Experimentally, GeO2 (rutile, P42/mnm) at ambient pressure has a band gap of 4.6 eV (single crystal, spectroscopic ellipsometry). Calculations on rutile germania (P4_2/mnm, no. 136) (at 4.5 GPa) with GW (G₀W₀@PBE) yield a computed smallest direct gap of 3.328 eV.

With r²SCAN, we obtain for Au2ZnHfS4 (I-42m, no. 121) a computed smallest direct gap of 1.503 eV.